crystal & space group & system & functional & remark & result & measured \\
\hline
CaZrN$_2$ & R-3m, No. 166 & ε$_{biax}$ = -0.5% in the (0001) plane & PBEsol on HSE06 bands + SOC & - & direction-averaged μ$_e$ at room temperature 337.5 cm2/V·s; mean μ$_e$ in the strained plane at room temperature 345.4 cm2/V·s; electron mobility μ$_e$ normal to the strain plane at room temperature 321.7 cm2/V·s; isotropically averaged hole mobility (T = 300 K) 166.1 cm2/V·s; mean in-plane hole mobility at room temperature (plane of strain) 198.6 cm2/V·s; out-of-plane hole mobility at room temperature (normal to the strain plane) 101.2 cm2/V·s & - \\
ordered Ga$_{0.5}$Al$_{0.5}$N & P4/nmm, No. 129 & - & PBEsol on HSE06 bands + SOC & - & direction-averaged μ$_e$ at room temperature 529.1 cm2/V·s; electron mobility in the ab plane at room temperature 562.9 cm2/V·s; μ$_e$,∥c (300 K) 461.4 cm2/V·s; isotropically averaged hole mobility (T = 300 K) 130.1 cm2/V·s; basal-plane μ$_p$ at room temperature 119.9 cm2/V·s; hole mobility along the c axis at room temperature 150.4 cm2/V·s & Ga0.5Al0.5N (alloy, P63mc): electron mobility = 33.6 cm²/(V s) (film, doped, 1.4e+18 carriers per cm³, 295 K, Hall mobility, van der Pauw Hall effect), electron mobility = 74 cm²/(V s) (film, 4.4e+18 carriers per cm³, n-type, Si-In co-doped); Ga0.5Al0.5N (alloy, wurtzite, P63mc): hole mobility = 2.7 cm²/(V s) (film, 2.2e+17 carriers per cm³, p-type, Mg-doped, on AlN/sapphire template) \\
GaAlBP3 & P3m1 & - & PBEsol on HSE06 bands + SOC & - & direction-averaged μ$_e$ at room temperature 249.3 cm2/V·s; electron mobility in the ab plane at room temperature 235.6 cm2/V·s; μ$_e$,∥c (300 K) 276.9 cm2/V·s; mean μ$_e$ in the strained plane at room temperature 235.6 cm2/V·s; electron mobility μ$_e$ normal to the strain plane at room temperature 276.9 cm2/V·s; isotropically averaged hole mobility (T = 300 K) 371.0 cm2/V·s & - \\
ScAl3N4 & Amm2 & -0.8% uniaxial strain along [010] & PBEsol on HSE06 bands + SOC & - & direction-averaged μ$_e$ at room temperature 388.2 cm2/V·s; electron mobility μ$_e$ in the loading direction at room temperature 458.2 cm2/V·s; electron mobility μ$_e$ at room temperature averaged over directions normal to the stress axis 353.2 cm2/V·s & - \\
wurtzite ZnS & - & +1.2% uniaxial strain parallel to [11-20] & PBEsol on HSE06 bands + SOC & - & direction-averaged μ$_e$ at room temperature 428.1 cm2/V·s; electron mobility μ$_e$ in the loading direction at room temperature 423.0 cm2/V·s; electron mobility μ$_e$ at room temperature averaged over directions normal to the stress axis 430.6 cm2/V·s; isotropically averaged hole mobility (T = 300 K) 45.62 cm2/V·s; 300 K mobility of holes in the loading direction 31.89 cm2/V·s; 300 K mobility of holes averaged over directions perpendicular to the stress 52.48 cm2/V·s & unstrained ZnS (phase not stated): hole mobility = 10 cm²/(V s) (300 K, high-purity); unstrained ZnS (sphalerite, F-43m): electron mobility = 180 cm²/(V s) (298 K) \\
MgTe & F-43m, No. 216 & - & PBEsol on HSE06 bands + SOC & - & direction-averaged μ$_e$ at room temperature 436.1 cm2/V·s; mean μ$_e$ in the strained plane at room temperature 436.1 cm2/V·s; electron mobility μ$_e$ normal to the strain plane at room temperature 436.1 cm2/V·s; isotropically averaged hole mobility (T = 300 K) 30.74 cm2/V·s; mean in-plane hole mobility at room temperature (plane of strain) 30.74 cm2/V·s; out-of-plane hole mobility at room temperature (normal to the strain plane) 30.74 cm2/V·s & - \\
ZnAlPS & R3m, No. 160 & ε$_{biax}$ = +1% in the (10-10) plane & PBEsol on HSE06 bands + SOC & - & direction-averaged μ$_e$ at room temperature 196.8 cm2/V·s; mean μ$_e$ in the strained plane at room temperature 211.5 cm2/V·s; electron mobility μ$_e$ normal to the strain plane at room temperature 167.3 cm2/V·s; isotropically averaged hole mobility (T = 300 K) 86.14 cm2/V·s; mean in-plane hole mobility at room temperature (plane of strain) 42.68 cm2/V·s; out-of-plane hole mobility at room temperature (normal to the strain plane) 173.1 cm2/V·s & - \\
ordered Mg$_{0.5}$Zn$_{0.5}$O & P3m1, No. 156 & +3% uniaxial strain parallel to [0001] & PBEsol on HSE06 bands + SOC & - & direction-averaged μ$_e$ at room temperature 215.1 cm2/V·s; electron mobility μ$_e$ in the loading direction at room temperature 188.0 cm2/V·s; electron mobility μ$_e$ at room temperature averaged over directions normal to the stress axis 228.7 cm2/V·s & - \\
ZrPtGe & F-43m & -1.5% biaxial strain in the (001) plane & PBEsol on HSE06 bands + SOC & - & direction-averaged μ$_e$ at room temperature 65.84 cm2/V·s; mean μ$_e$ in the strained plane at room temperature 62.81 cm2/V·s; electron mobility μ$_e$ normal to the strain plane at room temperature 71.92 cm2/V·s; isotropically averaged hole mobility (T = 300 K) 268.8 cm2/V·s; mean in-plane hole mobility at room temperature (plane of strain) 287.7 cm2/V·s; out-of-plane hole mobility at room temperature (normal to the strain plane) 231.0 cm2/V·s & - \\
ordered GeSe$_{0.5}$Te$_{0.5}$ & R3m, No. 160 & ε$_{biax}$ = +2% in the (0001) plane & PBEsol on HSE06 bands + SOC & - & direction-averaged μ$_e$ at room temperature 206.0 cm2/V·s; mean μ$_e$ in the strained plane at room temperature 182.8 cm2/V·s; electron mobility μ$_e$ normal to the strain plane at room temperature 252.3 cm2/V·s; isotropically averaged hole mobility (T = 300 K) 131.5 cm2/V·s; mean in-plane hole mobility at room temperature (plane of strain) 160.4 cm2/V·s; out-of-plane hole mobility at room temperature (normal to the strain plane) 73.83 cm2/V·s & - \\
ordered K$_{0.5}$Li$_{0.5}$BeAs & P-3m1, No. 164 & - & PBEsol on HSE06 bands + SOC & - & direction-averaged μ$_e$ at room temperature 37.73 cm2/V·s; electron mobility in the ab plane at room temperature 42.67 cm2/V·s; μ$_e$,∥c (300 K) 27.86 cm2/V·s; isotropically averaged hole mobility (T = 300 K) 76.42 cm2/V·s; basal-plane μ$_p$ at room temperature 112.3 cm2/V·s; hole mobility along the c axis at room temperature 4.661 cm2/V·s & - \\
ordered Sc$_{0.25}$In$_{0.5}$Al$_{0.25}$N & Cmmm, No. 65 & - & PBEsol on HSE06 bands + SOC & - & direction-averaged μ$_e$ at room temperature 638.6 cm2/V·s & - \\
InAlN2 & R3m & +3% biaxial strain in the (10-10) plane & PBEsol on HSE06 bands + SOC & - & direction-averaged μ$_e$ at room temperature 1364 cm2/V·s; mean μ$_e$ in the strained plane at room temperature 1441 cm2/V·s; electron mobility μ$_e$ normal to the strain plane at room temperature 1209 cm2/V·s; isotropically averaged hole mobility (T = 300 K) 73.06 cm2/V·s; mean in-plane hole mobility at room temperature (plane of strain) 26.42 cm2/V·s; out-of-plane hole mobility at room temperature (normal to the strain plane) 166.3 cm2/V·s & - \\
TiSiC$_2$ & P6$_3$mc, No. 186 & - & PBEsol on HSE06 bands + SOC & - & direction-averaged μ$_e$ at room temperature 349.1 cm2/V·s; electron mobility in the ab plane at room temperature 522.3 cm2/V·s; μ$_e$,∥c (300 K) 2.566 cm2/V·s & - \\
InNH$_2$ & R3m, No. 160 & - & PBEsol on HSE06 bands + SOC & doubtful: the k-mesh, or the interpolation on it, may be too coarse & direction-averaged μ$_e$ at room temperature 139.0 cm2/V·s; electron mobility in the ab plane at room temperature 147.6 cm2/V·s & - \\
AlN & F-43m & - & PBEsol on HSE06 bands + SOC & - & direction-averaged μ$_e$ at room temperature 626.4 cm2/V·s; electron mobility μ$_e$ in the loading direction at room temperature 626.4 cm2/V·s; electron mobility μ$_e$ at room temperature averaged over directions normal to the stress axis 626.4 cm2/V·s; isotropically averaged hole mobility (T = 300 K) 27.24 cm2/V·s; 300 K mobility of holes in the loading direction 27.24 cm2/V·s; 300 K mobility of holes averaged over directions perpendicular to the stress 27.24 cm2/V·s & AlN (P63mc): electron mobility = 426 cm²/(V s), hole mobility = 14 cm²/(V s) (298 K) \\
ordered In$_{0.5}$Ga$_{0.5}$S$_{0.5}$Se$_{0.5}$ & Cm, No. 8 & ε$_{biax}$ = -1.5% in the (001) plane & PBEsol on HSE06 bands + SOC & - & direction-averaged μ$_e$ at room temperature 180.2 cm2/V·s; mean μ$_e$ in the strained plane at room temperature 199.2 cm2/V·s; electron mobility μ$_e$ normal to the strain plane at room temperature 142.1 cm2/V·s; isotropically averaged hole mobility (T = 300 K) 59.80 cm2/V·s; mean in-plane hole mobility at room temperature (plane of strain) 77.92 cm2/V·s; out-of-plane hole mobility at room temperature (normal to the strain plane) 23.58 cm2/V·s & - \\
wurtzite BeTe & - & - & PBEsol on HSE06 bands + SOC & doubtful & direction-averaged μ$_e$ at room temperature 210.1 cm2/V·s; electron mobility in the ab plane at room temperature 277.0 cm2/V·s; μ$_e$,∥c (300 K) 76.33 cm2/V·s; mean μ$_e$ in the strained plane at room temperature 277.0 cm2/V·s; electron mobility μ$_e$ normal to the strain plane at room temperature 76.33 cm2/V·s; basal-plane μ$_p$ at room temperature 982.3 cm2/V·s & BeTe (zincblende, F-43m): hole mobility = 20 cm²/(V s) (298 K) \\
ordered CaS$_{0.5}$Se$_{0.5}$ & R-3m, No. 166 & - & PBEsol on HSE06 bands + SOC & - & direction-averaged μ$_e$ at room temperature 71.16 cm2/V·s; electron mobility in the ab plane at room temperature 71.04 cm2/V·s; μ$_e$,∥c (300 K) 71.39 cm2/V·s; isotropically averaged hole mobility (T = 300 K) 37.62 cm2/V·s; basal-plane μ$_p$ at room temperature 43.87 cm2/V·s; hole mobility along the c axis at room temperature 25.11 cm2/V·s & - \\
2H-WSe$_2$ & P6$_3$/mmc, No. 194 & ε$_{biax}$ = +1.5% in the (0001) plane & PBEsol on HSE06 bands + SOC & doubtful & direction-averaged μ$_e$ at room temperature 260.1 cm2/V·s; mean μ$_e$ in the strained plane at room temperature 388.4 cm2/V·s & unstrained WSe2 (P63/mmc): electron mobility = 100 cm²/(V s) \\
AlBP$_2$ & Pmn2$_1$, No. 31 & +2.4% uniaxial strain parallel to [001] & PBEsol on HSE06 bands + SOC & - & direction-averaged μ$_e$ at room temperature 177.6 cm2/V·s; electron mobility μ$_e$ in the loading direction at room temperature 65.36 cm2/V·s; electron mobility μ$_e$ at room temperature averaged over directions normal to the stress axis 233.7 cm2/V·s; isotropically averaged hole mobility (T = 300 K) 307.7 cm2/V·s; 300 K mobility of holes in the loading direction 141.5 cm2/V·s; 300 K mobility of holes averaged over directions perpendicular to the stress 390.8 cm2/V·s & - \\
GeHfO3 & R3m & - & PBEsol on HSE06 bands + SOC & - & direction-averaged μ$_e$ at room temperature 51.44 cm2/V·s; electron mobility in the ab plane at room temperature 52.27 cm2/V·s; μ$_e$,∥c (300 K) 49.78 cm2/V·s & - \\
In$_2$AlP$_3$ & P3m1, No. 156 & - & PBEsol on HSE06 bands + SOC & - & direction-averaged μ$_e$ at room temperature 1920 cm2/V·s; electron mobility in the ab plane at room temperature 1956 cm2/V·s; μ$_e$,∥c (300 K) 1849 cm2/V·s; isotropically averaged hole mobility (T = 300 K) 180.6 cm2/V·s; basal-plane μ$_p$ at room temperature 238.4 cm2/V·s; hole mobility along the c axis at room temperature 64.91 cm2/V·s & - \\
ordered Sc$_{0.5}$In$_{0.5}$N & R-3m, No. 166 & ε$_{biax}$ = +0.8% in the (0001) plane & PBEsol on HSE06 bands + SOC & - & direction-averaged μ$_e$ at room temperature 103.5 cm2/V·s; mean μ$_e$ in the strained plane at room temperature 101.9 cm2/V·s; electron mobility μ$_e$ normal to the strain plane at room temperature 106.7 cm2/V·s; isotropically averaged hole mobility (T = 300 K) 103.3 cm2/V·s; mean in-plane hole mobility at room temperature (plane of strain) 103.3 cm2/V·s; out-of-plane hole mobility at room temperature (normal to the strain plane) 103.3 cm2/V·s & - \\
ordered YSc$_{0.5}$In$_{0.5}$N$_2$ & Cmmm, No. 65 & -2% uniaxial strain parallel to [010] & PBEsol on HSE06 bands + SOC & - & direction-averaged μ$_e$ at room temperature 243.4 cm2/V·s; electron mobility μ$_e$ in the loading direction at room temperature 101.8 cm2/V·s; electron mobility μ$_e$ at room temperature averaged over directions normal to the stress axis 314.2 cm2/V·s; isotropically averaged hole mobility (T = 300 K) 66.58 cm2/V·s; 300 K mobility of holes in the loading direction 124.5 cm2/V·s; 300 K mobility of holes averaged over directions perpendicular to the stress 37.63 cm2/V·s & - \\
ZnGeN2 & I-42d & -0.5% biaxial strain in the (001) plane & PBEsol on HSE06 bands + SOC & - & direction-averaged μ$_e$ at room temperature 1141 cm2/V·s; mean μ$_e$ in the strained plane at room temperature 1104 cm2/V·s; electron mobility μ$_e$ normal to the strain plane at room temperature 1215 cm2/V·s; isotropically averaged hole mobility (T = 300 K) 86.70 cm2/V·s; mean in-plane hole mobility at room temperature (plane of strain) 74.59 cm2/V·s; out-of-plane hole mobility at room temperature (normal to the strain plane) 110.9 cm2/V·s & ZnGeN2 (alloy, P63mc): electron mobility = 17 cm²/(V s) (film, 295 K, Hall mobility, Hall effect) \\
ordered AlP$_{0.5}$Sb$_{0.5}$ & P3m1, No. 156 & external pressure of 1 GPa & PBEsol on HSE06 bands + SOC & - & direction-averaged μ$_e$ at room temperature 1693 cm2/V·s; electron mobility in the ab plane at room temperature 1903 cm2/V·s; μ$_e$,∥c (300 K) 1272 cm2/V·s; isotropically averaged hole mobility (T = 300 K) 587.9 cm2/V·s; basal-plane μ$_p$ at room temperature 815.2 cm2/V·s; hole mobility along the c axis at room temperature 133.3 cm2/V·s & - \\
GaAl$_2$N$_3$ & Immm, No. 71 & ε$_{biax}$ = +1.5% in the (010) plane & PBEsol on HSE06 bands + SOC & - & direction-averaged μ$_e$ at room temperature 444.3 cm2/V·s; mean μ$_e$ in the strained plane at room temperature 480.4 cm2/V·s; electron mobility μ$_e$ normal to the strain plane at room temperature 372.1 cm2/V·s & - \\
InN & F-43m, No. 216 & - & PBEsol on HSE06 bands + SOC & - & direction-averaged μ$_e$ at room temperature 11470 cm2/V·s; electron mobility μ$_e$ in the loading direction at room temperature 11470 cm2/V·s; electron mobility μ$_e$ at room temperature averaged over directions normal to the stress axis 11470 cm2/V·s; isotropically averaged hole mobility (T = 300 K) 96.27 cm2/V·s; 300 K mobility of holes in the loading direction 96.27 cm2/V·s; 300 K mobility of holes averaged over directions perpendicular to the stress 96.27 cm2/V·s & electron mobility = 220 cm²/(V s) (zincblende, 300 K); InN (wurtzite, P63mc): hole mobility = 30 cm²/(V s) (300 K) \\
2H-SiC & P63mc & +1.2% shear strain between [11-20] and [1-100] & PBEsol on HSE06 bands + SOC & - & direction-averaged μ$_e$ at room temperature 1704 cm2/V·s; isotropically averaged hole mobility (T = 300 K) 272.5 cm2/V·s & SiC (4H): electron mobility = 1000 cm²/(V s) (n-type, approximate); unstrained SiC (phase not stated): hole mobility = 40 cm²/(V s) (300 K, drift mobility, highest value obtained) \\
ZnAlAsS & R3m, No. 160 & ε$_{biax}$ = -3.6% in the (0001) plane & PBEsol on HSE06 bands + SOC & - & direction-averaged μ$_e$ at room temperature 323.2 cm2/V·s; mean μ$_e$ in the strained plane at room temperature 288.7 cm2/V·s; electron mobility μ$_e$ normal to the strain plane at room temperature 392.1 cm2/V·s; isotropically averaged hole mobility (T = 300 K) 167.1 cm2/V·s; mean in-plane hole mobility at room temperature (plane of strain) 234.8 cm2/V·s; out-of-plane hole mobility at room temperature (normal to the strain plane) 31.83 cm2/V·s & - \\
SiTe & Cmc2$_1$, No. 36 & ε$_{biax}$ = -2% in the (010) plane & PBEsol on HSE06 bands + SOC & - & direction-averaged μ$_e$ at room temperature 397.6 cm2/V·s; mean μ$_e$ in the strained plane at room temperature 364.8 cm2/V·s; electron mobility μ$_e$ normal to the strain plane at room temperature 463.1 cm2/V·s; isotropically averaged hole mobility (T = 300 K) 17.54 cm2/V·s; mean in-plane hole mobility at room temperature (plane of strain) 23.23 cm2/V·s; out-of-plane hole mobility at room temperature (normal to the strain plane) 6.162 cm2/V·s & - \\